Computed values

When AgCu8 [P-31m] is calculated with MACE-MPA-0 (machine-learned potential), the enthalpy of formation is 0.05 eV per atom.
When Ca2ScNbO6 [Fm-3m] is calculated with MS-PBEl, the enthalpy of formation is -3.00 eV per atom.
When Hf3IrAu2Al3 [P-62m] (at 8 GPa) is calculated with MS0, the cell volume per atom is 16.7 Å³/atom.
When SnPt3S3Se5 [Pm] (+2% biaxial strain in the (001) plane, other dimensions held) is calculated with r²SCAN+D3(BJ), the energy difference ΔE with respect to the unstrained lattice is 10.74 meV per atom and the avg. in-plane stress (+ = tension) is 3.891 GPa.
When TaNbRu4 [P-3m1] is calculated with PBEsol, the lowest zone-center optical phonon frequency (negative if imaginary) is -112.9 cm^-1.
When Si7C [Pm] (at 10 GPa) is calculated with PET-OMat-S (machine-learned potential), the cell volume per atom is 16.1 Å³/atom.
We ran PBEsol on Ca3AsBrCl2 [P4/mmm] (on the lattice of Ca3PBrCl2) and found that its elastic tensor component C33 is 115.5 GPa, its elastic tensor component C44 is 19.44 GPa, its Poisson's ratio from the Hill-averaged bulk and shear moduli is 0.247, its longitudinal sound velocity v_l (polycrystalline) is 5.165 km/s, its shear sound speed (polycrystalline) is 2.992 km/s and its Debye temperature derived from elastic moduli is 332.4 K.
We ran PBEsol+D3 on MgZn5S6 [C222] (on the lattice of MgCd5S6) and found that its hole effective mass m_h* harmonically averaged over directions is 0.352 m_e.
When C14H8N2Se3 [Pca21] (at 8 GPa) is calculated with HSE06+D3, the lattice parameter a is 13.93 Å, the unit-cell parameter b is 12.08 Å, the c is 6.028 Å, the mass density is 2.888 g/cm^3, the mean nearest-neighbor separation is 1.237 Å and the shortest center-to-vertex distance in the N coordination polyhedron is 1.319 Å. As measured, C14H8N2Se3 (Pca21) has a = 16.166, b = 12.751, c = 6.638 Å (296 K, diffraction, on the paper's own axes).
We ran r2SCAN on CsBi4Te6 [C2/m] (-1% biaxial strain in the (100) plane) and found that its calculated band gap E_g is 0.58 eV. Measurements on unstrained CsBi4Te6 (C2/m) find a band gap of 0.1 eV (approximate value).
When C14H24Sn2 [C2/m] is calculated with rVV10, the enthalpy of formation is -0.06 eV per atom.
When TiPd2Ag4 [C2/m] (+1% uniaxial strain along [010], other dimensions held) is calculated with EAM (force field) (remark: doubtful: it relaxed to a cell whose proportions differ from the given one's by over 8%), the energy difference ΔE with respect to the unstrained lattice is 0.787 meV per atom and the tension-positive uniaxial stress is 1.498 GPa.
We ran r2SCAN on Hf2ZrMoN2 [Amm2] and found that its mass density is 10.82 g/cm^3, its mean nearest-neighbor separation is 2.145 Å, its lattice parameter a is 3.235 Å, its unit-cell parameter b is 7.466 Å, its c is 7.273 Å and its mean Zr-site bond distance (CN = 3) is 2.227 Å.
We ran BEEF-vdW on Ru2Co2Ni3 [Cmmm] (on the lattice of Fe2Co2Ni3) and found that its near-Fermi-level density of states (DOS, window half-width ≈ 0.2 eV) is 1.360 states/eV per atom, its spin polarization around the Fermi energy is -35.11 % and its largest local magnetic moment (spin contribution) is 1.674 μB.
We ran r²SCAN+rVV10 on Re2Pt2Se5Te3 [P3m1] (remark: doubtful) and found that its cell volume per atom is 23.1 Å³/atom.
When Nb6Cr2Sn [Imm2] is calculated with MS2, the near-Fermi-level density of states (DOS, window half-width ≈ 0.2 eV) is 0.989 states/eV per atom.
We ran PET-MAD-S 1.6 (machine-learned potential) on TiRh3B [Pm-3m] and found that its enthalpy of formation is -0.60 eV per atom.
When Sr3Al [P4/mmm] is calculated with PBEsol, the enthalpy of formation is -0.05 eV per atom.
We ran PBEsol on Ti5In11 [P4mm] and found that its near-Fermi-level density of states (DOS, window half-width ≈ 0.4 eV) is 0.569 states/eV per atom.
We ran HSE06 on Nb2W4C3N3 [P3m1] (remark: without LO-TO splitting) and found that its maximum zone-center phonon frequency (no LO-TO splitting) is 758 cm^-1.
We ran PET-OMat-S (machine-learned potential) on Nb3Pb2 [P4/mbm] and found that its cell volume per atom is 21.4 Å³/atom.
We ran GAM on Hf2Mn3Fe [R-3m] and found that its magnetization M is 0.84 μB/atom.
When Sc5As4S [I4/mmm] is calculated with PET-OMat-S (machine-learned potential), the G_VRH is 53.25 GPa, the polycrystalline Young's modulus (Hill) is 132.6 GPa, the elastic tensor component C11 is 152.3 GPa, the elastic tensor component C12 is 75.54 GPa, the elastic tensor component C13 is 30.90 GPa and the elastic tensor component C33 is 199.4 GPa.
When C6H21AlN3P [Cc] is calculated with HSE06+D3(BJ), the calculated smallest direct gap is 5.848 eV.
We ran HSE06 on YPd [Pm-3m] and found that its calculated band gap E_g is 0.00 eV.
We ran PBEsol+DMFT on Ti3PbO [Pm-3m] and found that its largest persistent d-electron local moment in the paramagnet is 0.556 μB, its largest equal-time local magnetic moment of any d shell is 1.706 μB and its mass enhancement m*/m is 1.627.
When Li6PO5F [F-43m] is calculated with r2SCAN, the energy at which optical absorption first reaches 10 per micrometre is 6.982 eV, the power reflection coefficient at 589 nm is 4.494 %, the refractive index at 589 nm is 1.538, the extinction coefficient k at 589 nm is 0.000, the refractive index at 193 nm is 1.823 and the extinction coefficient k at 193 nm is 0.083.
When SnSi5N8 [F-43m] is calculated with r2SCAN, the elastic tensor component C44 is 275.9 GPa, the Poisson's ratio from the Hill-averaged bulk and shear moduli is 0.222, the estimated Vickers hardness (empirical correlation) is 29.52 GPa, the longitudinal sound velocity v_l (polycrystalline) is 10.61 km/s, the shear sound speed (polycrystalline) is 6.338 km/s and the Debye temperature derived from elastic moduli is 1002 K.
We ran PET-OMAD-S (machine-learned potential) on In5GaSb6 [P3m1] and found that its elastic tensor component C44 is 16.79 GPa, its Poisson's ratio from the Hill-averaged bulk and shear moduli is 0.300, its estimated Vickers hardness (empirical correlation) is 2.912 GPa, its longitudinal sound velocity v_l (polycrystalline) is 3.455 km/s, its shear sound speed (polycrystalline) is 1.846 km/s and its Debye temperature derived from elastic moduli is 190.2 K.
We ran HSE06 on As3Cl14Br [I4/m] and found that its CBM effective mass is 0.47 m_e.
We ran MACE-MPA-0 (machine-learned potential) on Li3MgO [Pm-3m] and found that its B_0 is 38 GPa.
When Pd3O8 [R-3] is calculated with MACE-MPA-0 (machine-learned potential), the G_VRH is 31.84 GPa, the polycrystalline Young's modulus (Hill) is 85.14 GPa, the elastic tensor component C11 is 158.3 GPa, the elastic tensor component C12 is 81.89 GPa, the elastic tensor component C13 is 54.49 GPa and the elastic tensor component C33 is 108.9 GPa.